## Mg2SiO4 [Fd-3m], ε_[111] = +3%, uniaxial
GAM results
V/N: 9.8 Å3/atom
expt.: unstrained Mg2SiO4 (Fd-3m): volume 9.36 Å³/atom (diffraction)

## half-Heusler TiPtGe [F-43m]
DFT-LDA results
V/N: 16.9 Å3/atom